First-principles data

1. trigonal potassium lithium palladium chloride KLiPdCl6 in P312: r²SCAN (remark: without LO-TO splitting) highest zone-center phonon 346 cm-1
2. trigonal YSc3C2S2 in P3m1: GGA-PBEsol (remark: without LO-TO splitting) highest zone-center phonon 584 cm-1
3. trigonal barium calcium telluride Ba2CaTe3 in P-3m1: GGA-PBEsol (remark: without LO-TO splitting) highest zone-center phonon 186 cm-1
4. HfVN2 in P-6: PET-MAD-S 1.6 (machine-learned potential) (remark: without LO-TO splitting) highest zone-center phonon 720 cm-1
5. CdZn4S2Te3 in R3m, -0.8% biaxial strain in the (10-10) plane: GGA-PBEsol (remark: without LO-TO splitting) highest zone-center phonon 323 cm-1
6. orthorhombic gallium aluminum antimonide GaAl4Sb5 in Imm2: GGA-PBEsol (remark: without LO-TO splitting) highest zone-center phonon 317 cm-1
7. InAl3Sb2P2 in P3m1, +1.5% uniaxial strain along [1-100]: HSE (remark: without LO-TO splitting) highest zone-center phonon 440 cm-1
8. Cu3Au-type TiPt3, at 8 GPa: GGA-PBEsol (remark: without LO-TO splitting) highest zone-center phonon 196 cm-1
9. tetragonal potassium aluminum gallium telluride K2AlGaTe4 in I-42m: r2SCAN+D3(BJ)-ATM (remark: without LO-TO splitting) highest zone-center phonon 320 cm-1
10. Rb2NaCaF6 in Fm-3m: GGA-PBEsol (remark: without LO-TO splitting) highest zone-center phonon 399 cm-1
11. tetragonal Ti2Pt2NiCuAl2 in P-4m2, -3% axial strain along [001] at fixed cross-section: GGA-PBEsol (remark: without LO-TO splitting) highest zone-center phonon 363 cm-1
12. rhombohedral La-Co-Al compound LaCo4Al3 in R-3m: r²SCAN (remark: without LO-TO splitting) highest zone-center phonon 400 cm-1
13. LaAlWO6 in P312: PET-MAD-S 1.6 (machine-learned potential) (remark: without LO-TO splitting) highest zone-center phonon 800 cm-1
14. tetragonal CuAgCdSnS4 in I-4: r²SCAN (remark: without LO-TO splitting) highest zone-center phonon 335 cm-1
15. CSi3 in P3m1: PET-MAD-S 1.6 (machine-learned potential) (remark: without LO-TO splitting) highest zone-center phonon 822 cm-1
16. rhombohedral Ni-Au-Sn compound Ni5AuSn6 in R-3, at 4 GPa: GGA-PBEsol (remark: without LO-TO splitting) highest zone-center phonon 274 cm-1
17. Ga4As2BiP in I-4, -0.8% biaxial strain in the (110) plane: r²SCAN (remark: without LO-TO splitting) highest zone-center phonon 337 cm-1
18. tetragonal Al4SbAsBi2 in I-4: GGA-PBEsol (remark: without LO-TO splitting) highest zone-center phonon 336 cm-1
19. orthorhombic Ge3Si3C2 in Pmm2, at 6 GPa: GGA-PBEsol (remark: without LO-TO splitting) highest zone-center phonon 643 cm-1
20. GaAl2Sb3 in P3m1: GGA-PBEsol (remark: without LO-TO splitting) highest zone-center phonon 322 cm-1
21. ZnS in P3m1, -0.5% biaxial strain in the (10-10) plane: GGA-PBEsol (remark: without LO-TO splitting) highest zone-center phonon 341 cm-1 [expt.: unstrained ZnS (F-43m): highest zone-centre phonon = 277 cm⁻¹ (Raman scattering at room temperature)]
22. monoclinic barium selenide BaSe3 in C2/m: PET-OMat-S+D3(BJ) (machine-learned potential) (remark: without LO-TO splitting) highest zone-center phonon 174 cm-1
23. MgCd3S2Se2 in R3m, at 6 GPa: GGA-PBEsol (remark: without LO-TO splitting) highest zone-center phonon 362 cm-1
24. hexagonal close-packed Sr: GGA-PBEsol (remark: without LO-TO splitting) highest zone-center phonon 96 cm-1